Within DFT-PBE, AlNb2C MAX phase (space group P63/mmc) is found to have a longitudinal sound speed of 7.18 km s⁻¹, a shear wave velocity of 4.26 km s⁻¹ and a T_Debye of 572 K. Experiment gives it a longitudinal speed of sound of 7165 m/s (211 MAX phase), a transverse speed of sound of 4.306 km/s (polycrystal, ultrasonic speeds of sound) and a Debye temperature of 540 K (211 MAX phase, calorimetric).
rock-salt VO (space group Fm-3m) was studied in vdW-DF2, where its longitudinal sound speed equals 6.29 km s⁻¹, its shear wave velocity equals 2.81 km s⁻¹ and its T_Debye equals 331 K. Measurements on it find a Debye temperature of 614 K.